Computed values

DFT-PBEsol gives SrBa<sub>2</sub>I<sub>6</sub> in P-62m (uniaxially strained by -1.6% along [11-20]) a mean atomic volume of 38.3 Å³/atom.

vdW-DF2 predicts that AsAt<sub>3</sub> in R-3 has a mean atomic volume of 47.6 Å³/atom.

DFT-HSE06 predicts that HgAgPS<sub>2</sub>O<sub>2</sub> in C2 has a mean atomic volume of 20.6 Å³/atom.

PET-OMat-S (machine-learned potential) gives Ti<sub>2</sub>VSi<sub>3</sub>C<sub>6</sub> in P3m1 (4 GPa) a mean atomic volume of 11.4 Å³/atom.

DFT-PBEsol gives In<sub>5</sub>AgLa in P4/mmm (ε<sub>biax</sub> = -0.75% in the (001) plane) a mean atomic volume of 24.8 Å³/atom.

DFT-r2SCAN gives Sn<sub>8</sub>La<sub>2</sub>SrBa<sub>5</sub> in I4/mmm a mean atomic volume of 35.9 Å³/atom.

DFT-PBEsol gives HgCoBa<sub>2</sub>O<sub>4</sub> in P2/m a mean atomic volume of 22.4 Å³/atom.

DFT-HSE06 predicts that BiAuSr in P6<sub>3</sub>/mmc has a mean atomic volume of 30.1 Å³/atom. Experimentally, it has a volume of 28.80 Å³/atom (diffraction).

TM gives SnW<sub>2</sub>Hf in P2<sub>1</sub>/m a mean atomic volume of 18.4 Å³/atom.

DFT-r2SCAN gives SnHg<sub>4</sub>Se<sub>2</sub>Te<sub>3</sub> in R3m a mean atomic volume of 27.1 Å³/atom.

MACE-MPA-0 (machine-learned potential) gives TaYN<sub>2</sub>O in Fmmm a mean atomic volume of 12.6 Å³/atom.

HSE06+D3(BJ) predicts that Sn<sub>2</sub>NbSe<sub>2</sub>S<sub>4</sub> in C2/m has a mean atomic volume of 21.9 Å³/atom.